Computed values

[HSE12] KNa2PO3S (space group Cm), V_K⁰ center, 32 atoms/cell: theoretical largest eigenvalue gap in the neighborhood of the Fermi level = 5.333 eV, theoretical energy of the lowest unoccupied state relative to the highest occupied state = 0.051 eV, net magnetic moment of the simulation cell (spin only) = 1 μB, highest spin moment of any atom = 0.296 μB
[HSE06] La2YLu3O9 (space group P3m1), S_O center (site 7 of 9), 2.78% S doping: theoretical largest eigenvalue gap in the neighborhood of the Fermi level = 4.894 eV, theoretical energy of the lowest unoccupied state relative to the highest occupied state = 4.894 eV
[HSE06] Ba2LaTaO6 (space group R-3): theoretical largest eigenvalue gap in the neighborhood of the Fermi level = 5.148 eV, theoretical energy of the lowest unoccupied state relative to the highest occupied state = 5.148 eV
[HSE06] Cd5ZnS4Se2 (space group Pmm2), V_S⁰ center (site 2 of 3), 24 atoms/cell: theoretical largest eigenvalue gap in the neighborhood of the Fermi level = 1.782 eV, theoretical energy of the lowest unoccupied state relative to the highest occupied state = 1.782 eV
[r2SCAN] Cs4Au2AsSb (space group Amm2), neutral Au-on-Sb antisite, 32-atom cell: theoretical largest eigenvalue gap in the neighborhood of the Fermi level = 0.730 eV, theoretical energy of the lowest unoccupied state relative to the highest occupied state = 0.730 eV
[HSE06] Ga3AlP2Sb2 (space group C2), Se_P center, substituted fraction x = 1/8: theoretical largest eigenvalue gap in the neighborhood of the Fermi level = 1.405 eV, theoretical energy of the lowest unoccupied state relative to the highest occupied state = 0.000 eV
[HSE06] Hg2Zn2SeTe3 (space group Pm), V_Hg⁰ center (site 4 of 4), 32 atoms/cell (remark: doubtful): theoretical largest eigenvalue gap in the neighborhood of the Fermi level = 0.637 eV
[HSE06+D3(BJ)] O1-NiO2 (space group P-3m1): theoretical largest eigenvalue gap in the neighborhood of the Fermi level = 2.747 eV, theoretical energy of the lowest unoccupied state relative to the highest occupied state = 2.747 eV
[PBE0-1/3] Ba3NiSb2O9 (space group P-3m1): theoretical largest eigenvalue gap in the neighborhood of the Fermi level = 3.918 eV, theoretical energy of the lowest unoccupied state relative to the highest occupied state = 3.918 eV, highest spin moment of any atom = 1.809 μB
[sX-LDA] WMo2Se3Te3, sheet: theoretical largest eigenvalue gap in the neighborhood of the Fermi level = 1.591 eV, theoretical energy of the lowest unoccupied state relative to the highest occupied state = 1.591 eV
[HSE06] ordered HgS0.125Te0.875 (space group Fmm2), Hg_i⁰ center, 32 atoms/cell: theoretical largest eigenvalue gap in the neighborhood of the Fermi level = 0.491 eV, theoretical energy of the lowest unoccupied state relative to the highest occupied state = 0.491 eV
[N12] ordered Mg0.75Zn0.25O (space group P-43m): theoretical largest eigenvalue gap in the neighborhood of the Fermi level = 3.144 eV, theoretical energy of the lowest unoccupied state relative to the highest occupied state = 3.144 eV
[HISS] beta-HfMo2O8 (space group C2/c): theoretical largest eigenvalue gap in the neighborhood of the Fermi level = 5.158 eV, theoretical energy of the lowest unoccupied state relative to the highest occupied state = 5.158 eV
[HSE06] RaSrBr4 (space group R-3m), Ra_i⁰ center, 24 atoms/cell: theoretical largest eigenvalue gap in the neighborhood of the Fermi level = 4.695 eV, theoretical energy of the lowest unoccupied state relative to the highest occupied state = 0.095 eV, net magnetic moment of the simulation cell (spin only) = 2 μB, highest spin moment of any atom = 0.292 μB
[PBE0] Na4MgGe2Se6 (space group C2), K substituting for Na (site 4 of 4), 1 in 8: theoretical largest eigenvalue gap in the neighborhood of the Fermi level = 3.455 eV, theoretical energy of the lowest unoccupied state relative to the highest occupied state = 3.455 eV [measured: undoped Na4MgGe2Se6 (C2): band gap 2.53 eV (UV-vis-NIR diffuse reflectance)]
[HSE06] BaCuAsS4 (space group I-4), V_As⁰ center, 28 atoms/cell: theoretical largest eigenvalue gap in the neighborhood of the Fermi level = 1.365 eV, theoretical energy of the lowest unoccupied state relative to the highest occupied state = 0.541 eV, net magnetic moment of the simulation cell (spin only) = 1 μB, highest spin moment of any atom = 0.394 μB
[HSE06+D3(BJ)] hexagonal GaTe (space group P63/mmc), Ta_Te center, substituted fraction x = 1/16: theoretical largest eigenvalue gap in the neighborhood of the Fermi level = 0.435 eV, theoretical energy of the lowest unoccupied state relative to the highest occupied state = 0.000 eV [measured: GaTe (P63/mmc): smallest direct gap 1.45 eV (film, optical transmission)]
[HSE06] CaAlSiO4F (space group C2/c), Ni substituting for Al, 1 in 6 (remark: doubtful): theoretical largest eigenvalue gap in the neighborhood of the Fermi level = 2.870 eV
[GW (G0W0 from r2SCAN)] ordered Hg0.5Zn0.5S (space group R3m), Hg_Zn⁰ center, 28 atoms/cell: theoretical largest eigenvalue gap in the neighborhood of the Fermi level = 0.846 eV, theoretical energy of the lowest unoccupied state relative to the highest occupied state = 0.846 eV
[HSE06] SnS2 (space group I41/amd), Be_Sn center, substituted fraction x = 1/8: theoretical largest eigenvalue gap in the neighborhood of the Fermi level = 1.069 eV, theoretical energy of the lowest unoccupied state relative to the highest occupied state = 0.000 eV [measured: undoped SnS2 (P-3m1): band gap 2.2 eV (298 K, direct)]
[DD-r2SCANH] Na2ScTlCl6 (space group R3): theoretical largest eigenvalue gap in the neighborhood of the Fermi level = 6.647 eV, theoretical energy of the lowest unoccupied state relative to the highest occupied state = 6.647 eV
[HSE06] B4PAs2Sb (space group R3m), B_Sb⁰ center, 32 atoms/cell: theoretical largest eigenvalue gap in the neighborhood of the Fermi level = 0.658 eV, theoretical energy of the lowest unoccupied state relative to the highest occupied state = 0.000 eV
[r2SCAN+rVV10] cinnabar-type HgTe, Co_Hg center, substituted fraction x = 1/12: theoretical largest eigenvalue gap in the neighborhood of the Fermi level = 0.513 eV, theoretical energy of the lowest unoccupied state relative to the highest occupied state = 0.513 eV [measured: undoped HgTe (zincblende, F-43m): band gap 0.0 eV (298 K, zero-gap, direct)]
[LDA] Mg2C (space group Fm-3m), Se_Mg center, substituted fraction x = 1/32: theoretical largest eigenvalue gap in the neighborhood of the Fermi level = 0.534 eV, theoretical energy of the lowest unoccupied state relative to the highest occupied state = 0.534 eV